At the GGA-PBE level, La4TeS3O4 (No. 8) (+0.5% (100) biaxial strain) shows an energy difference ΔE with respect to the unstrained lattice of 0.344 meV atom⁻¹ and an average in-plane stress (tensile positive) of 0.636 GPa.
Experimentally, Si3N4 (P63/m) has a shear modulus of 120 GPa (β, ceramic, sintered with 2 wt% Al2O3 and 6 wt% Y2O3, over 99.5% dense), a Young's modulus of 304 GPa (β, ceramic, sintered), a C11 of 433 GPa (β, single crystal), a C12 of 195 GPa (single crystal, Brillouin scattering) and a C13 of 127 GPa (single crystal, Brillouin scattering). At the DFT-LDA level, beta-trisilicon tetranitride (initial symmetry P63/m) shows a Voigt–Reuss–Hill shear modulus of 120.4 GPa, a Young's modulus (Voigt–Reuss–Hill average) of 310.6 GPa, a single-crystal elastic constant C11 of 416.7 GPa, a single-crystal elastic constant C12 of 195.6 GPa and a single-crystal elastic constant C13 of 110.6 GPa.
At the r²SCAN level, V5B2Si (I4/mcm) (+2% biaxial strain in the (001) plane, other dimensions held) shows a DOS within ~0.4 eV of E_F of 0.457 states/eV per atom, an energy difference ΔE with respect to the unstrained lattice of 15.99 meV atom⁻¹ and an average in-plane stress (tensile positive) of 11.08 GPa.
According to PBE+D3(BJ), ReMoS2Se2 (No. 187) (+1% (0001) biaxial strain) has a volume per atom of 18.2 Å3/atom.